NiCo₈Mn (space group #156) / PET-OMat-S (machine-learned potential) / cell volume per atom: 10.8 Å^3/atom
ScBiO₃ (space group #156) / MACE-MPA-0 (machine-learned potential) / cell volume per atom: 13.7 Å^3/atom [measured: ScBiO3 (C2): volume 13.73 Å³/atom (diffraction)]
thiospinel Co₃S₄, +2.25% biaxial strain in the (001) plane / DFT-PBEsol / cell volume per atom: 13.9 Å^3/atom [measured: unstrained Co3S4 (Fd-3m): volume 14.91 Å³/atom (diffraction)]
ordered Ag₃P₀.₅As₀.₅ (space group #123) / DFT-PBEsol / ρ: 9.441 g/cc / average nearest-neighbor distance: 2.838 Å / cell parameter a: 4.048 Å / unit-cell edge length c: 8.085 Å / average distance from the Ag site to its 12 nearest neighbors: 2.861 Å
HfTaSi4 (space group F222) / SCAN (remark: doubtful: it includes the strain energy of another functional's geometry) / formation enthalpy: -0.43 eV/atom
2H-WTe₂, -0.75% uniaxial strain along [1-100] / rVV10 / lowest optical phonon frequency at Γ (imaginary shown as negative): 20.89 1/cm
ordered Zn₀.₅Hg₀.₅Te (space group #115), +1.5% biaxial strain in the (001) plane / DFT (LDA) / elastic strain energy: 2.095 meV per atom / average in-plane normal stress (+ tensile, − compressive): 0.721 GPa
W₂O₃S₃ (space group #35), +1% uniaxial strain along [010] / PBE+D3(BJ) / cell volume per atom: 22.1 Å^3/atom